DFT-PBEsol gives HfMo2SiC4 in P3m1 (remark: without LO-TO splitting) a highest-frequency Γ mode without LO–TO splitting of 756 cm⁻¹.

DFT-PBEsol predicts that ordered InP0.5Sb0.5 in R3m, no. 160 (at the lattice parameters of In2AsSb) (remark: without LO-TO splitting) has a highest-frequency Γ mode without LO–TO splitting of 288 cm⁻¹.

When LaNbO4 (C2/c) is measured, the highest zone-centre phonon is 803 cm⁻¹ (at room temperature, by Raman spectroscopy, on a polycrystal). DFT-r2SCAN gives fergusonite lanthanum niobate in C2/c, no. 15 (remark: without LO-TO splitting) a highest-frequency Γ mode without LO–TO splitting of 803 cm⁻¹.

DFT-HSE06 gives Y6InBiO2 in Fm-3m, no. 225 (-0.5% uniaxial deformation along [110]) (remark: without LO-TO splitting) a highest-frequency Γ mode without LO–TO splitting of 364 cm⁻¹.